First-principles data

AlGaS3 [Cm, No. 8]; PBE+D3 (remark: doubtful); hole mass (harmonic mean over directions): 1.082 m_e
N5Nb3V2 [Amm2, No. 38], biaxially strained by -1% in the (100) plane; PBEsol; volume: 9.6 Å³/atom
Al2AsInN2 [P3m1, No. 156]; PET-OMat-S (machine-learned potential); formation energy: -0.35 eV/atom
Ni2AgCuAl2 [Amm2]; EAM (force field) (remark: doubtful: it relaxed to a cell whose proportions differ from the given one's by over 8%); volume: 16.6 Å³/atom
SnSiO4 [F-43m]; LDA+U; calculated band gap: 2.51 eV
zinc-blende ZrC [F-43m]; LDA; volume: 15.8 Å³/atom; vs experiment: ZrC (Fm-3m): volume 12.98 Å³/atom (298 K, diffraction)
AgB2NaTe4 [I422, No. 97]; PBEsol (remark: doubtful); density of states within about 0.2 eV of the Fermi level: 0.089 states/eV per atom
ordered CrP0.5As0.5 [P-6m2, No. 187]; PET-OMat-S (machine-learned potential); shear modulus (Hill average): 53.39 GPa; Young's modulus (Hill average): 122.8 GPa; elastic constant C11: 79.24 GPa; elastic constant C12: 19.03 GPa; elastic constant C13: 61.74 GPa; elastic constant C33: 181.9 GPa
cubic BAs [F-43m], +2.25% shear strain between [001] and [110]; GFN1-xTB (tight binding); lowest optical phonon at the zone centre (negative if imaginary): 692.4 cm⁻¹
Mo3N4Ta [R-3m, No. 166]; PET-OMat-S (machine-learned potential) (remark: without LO-TO splitting); highest zone-center phonon frequency: 539 cm-1
lanthanum lutetium oxide (LaLuO3) [R-3c, No. 167]; PBEsol (remark: doubtful); calculated band gap: 4.46 eV; vs experiment: LaLuO3 (Pnma): optical gap 5.6 eV (at an unstated temperature, on a single crystal)
ordered WSe0.75Te1.25 [Pm, No. 6]; rev-vdW-DF2; formation energy: -0.14 eV/atom
2H-carborundum [P6_3mc, No. 186], hexagonal wurtzite as starting point; revTPSS (remark: doubtful: it includes the strain energy of another functional's geometry); energy relative to the Imm2 structure: -371.8 meV/atom
ordered WS1.5Se0.5 [Pmm2, No. 25]; HSE06@PBE; calculated band gap: 1.31 eV
Hg2Te3Zn [C2, No. 5], biaxially strained by -1% in the (100) plane; r2SCAN; volume: 30.5 Å³/atom
Y2Bi2AsCl [P3m1]; r²SCAN+rVV10; density of states within about 0.4 eV of the Fermi level: 0.655 states/eV per atom